KLiAu2S2 (Amm2, #38) | GGA-PBE (remark: doubtful: the cell's symmetry or starting geometry may have kept it from a lower structure) | cell volume per atom 26.6 A^3/atom
CdZnGeO4 (Pmma, #51) | GGA-PBE | cell volume per atom 12.2 A^3/atom
Cs2Pb2Br3Cl3 (Fmmm, #69) | PBE+D3(BJ) | cell volume per atom 39.0 A^3/atom
SnGe2Te3 (Cm) | PET-MAD-S 1.6 (machine-learned potential) | cell volume per atom 29.9 A^3/atom
zinc-blende gallium nitride (F-43m, #216) | optB88-vdW | cell volume per atom 11.9 A^3/atom [lab value: GaN (P63mc): volume = 11.52 Å³/atom (diffraction)]
In3PAsSb (P3m1) | GGA-PBEsol | cell volume per atom 29.3 A^3/atom
orthorhombic Ag3Sn | r²SCAN | cell volume per atom 18.8 A^3/atom [lab value: volume = 18.49 Å³/atom (diffraction)]
trigonal selenium (P3121, #152) | GGA-PBE | cell volume per atom 29.6 A^3/atom [lab value: volume = 27.26 Å³/atom (diffraction)]
MoP2 (molybdenum diphosphide) (C2/m, #12) | GGA-PBE | cell volume per atom 14.7 A^3/atom
PbTiO3 (lead titanate) (R3m, #160) | MACE-MPA-0 (machine-learned potential) | cell volume per atom 13.0 A^3/atom [lab value: PbTiO3 (P4mm): volume = 12.63 Å³/atom (diffraction)]
ScSn3 (P63/mmc, #194) | r²SCAN | cell volume per atom 24.6 A^3/atom
Si2GeSn (P3m1, #156) | r²SCAN | cell volume per atom 24.2 A^3/atom
GaBP2 (P3m1, #156) | GGA-PBEsol | cell volume per atom 15.5 A^3/atom
WN (P63mc) | GGA-PBE | cell volume per atom 11.9 A^3/atom [lab value: WN (P-6m2): volume = 10.23 Å³/atom (diffraction)]
TaWMo (Fmm2, #42) | PET-OMAD-S (machine-learned potential) | cell volume per atom 16.1 A^3/atom
Ta3WN4 (Imm2, #44) | r²SCAN | cell volume per atom 10.7 A^3/atom
RbC8 (rubidium graphite) (P6/mmm, #191) | PET-OMat-S (machine-learned potential) | cell volume per atom 13.9 A^3/atom
Nd2Zr2O7 (Fd-3m) | GGA-PBEsol | cell volume per atom 13.5 A^3/atom [lab value: volume = 13.86 Å³/atom (diffraction)]
LiC (Immm, #71) | r²SCAN | cell volume per atom 11.8 A^3/atom [lab value: volume = 11.99 Å³/atom (diffraction)]
AuCu3 (R-3m, #166) | EAM (force field) | cell volume per atom 12.9 A^3/atom [lab value: AuCu3 (Pm-3m): volume = 13.08 Å³/atom (diffraction)]
Rb2Au2I3Cl3 (P1, #1) | GGA-PBEsol | cell volume per atom 34.4 A^3/atom
C3Si (R3m) | GGA-PBE | cell volume per atom 8.2 A^3/atom
chromatite (calcium chromate) | GGA-PBE | cell volume per atom 14.2 A^3/atom [lab value: volume = 13.89 Å³/atom (diffraction)]
In2Ga2As3P (Fmm2) | GGA-PBEsol | cell volume per atom 24.6 A^3/atom